Calculated properties

According to HSE03, the (100) surface of In3NAs2 [Imm2, No. 44] (6.0 Å film) has a calculated energy gap of 1.18 eV. According to DFT (PBEsol), the (11-20) surface of PbSnSeTe [R3m, No. 160] (4.4 Å film) has a calculated energy gap of 1.05 eV. According to DFT (PBE), the (11-20) surface of NaNbO3 (sodium niobate) [R3c, No. 161] (8.1 Å film) has a calculated energy gap of 2.87 eV. Experimentally, bulk NaNbO3 (Pbcm) has a band gap of 3.4 eV (photoconductivity). At the DFT (PBEsol) level, the (11-20) surface of ordered Mg0.75Zn0.25O [R-3m, No. 166] (7.5 Å film) shows a calculated energy gap of 1.36 eV. At the HSE06@PBE level, the (11-20) surface of AlYO3 [P3m1, No. 156] (8.3 Å film) shows a calculated energy gap of 4.35 eV. According to HSE06@PBE, a 2D slab of ordered GaSe0.5S0.5 [P3m1, No. 156] (3 layers) has a calculated energy gap of 2.13 eV. According to PBE+D3(BJ), Na2Li4CdCl8 [I4/mmm] has a calculated energy gap of 4.19 eV. According to PBE+D3(BJ), ordered Hf0.5Zr0.5NCl [R3m, No. 160] has a calculated energy gap of 1.92 eV. At the PBE+D3 level, a 2D slab of SrSbSe3 shows a calculated energy gap of 1.38 eV. According to HSE06 hybrid DFT, LaLu5Al2O12 [Cm, No. 8] has a calculated energy gap of 5.66 eV. According to DFT (PBE), a (110) film of NiAl (about 8 Å thick, with Ti for the outermost Al) has a calculated energy gap of 0.00 eV. At the DFT (PBE) level, the (0001) surface of CaMg2Sb2 [P-3m1, No. 164] (14.9 Å film) shows a calculated energy gap of 1.26 eV. At the HSE06 hybrid DFT level, the (110) surface of rock-salt ZnO [Fm-3m] (10.7 Å film) shows a calculated energy gap of 1.34 eV. In the lab, bulk ZnO (wurtzite, P63mc) shows a band gap of 3.37 eV. According to DFT (PBE), PdPtTe2 [P-3m1, No. 164] has a calculated energy gap of 0.00 eV. According to HSE06@PBE, the (11-20) surface of LaLuO3 (lanthanum lutetium oxide) [P3m1, No. 156] (5.6 Å film) has a calculated energy gap of 4.13 eV. When LaLuO3 (Pnma) is measured, the optical gap is 5.6 eV (at an unstated temperature, on a single crystal). According to HSE06 hybrid DFT, InP (indium phosphide) has a calculated energy gap of 1.26 eV. In the lab, it shows a band gap of 1.35 eV (sphalerite, at Γ).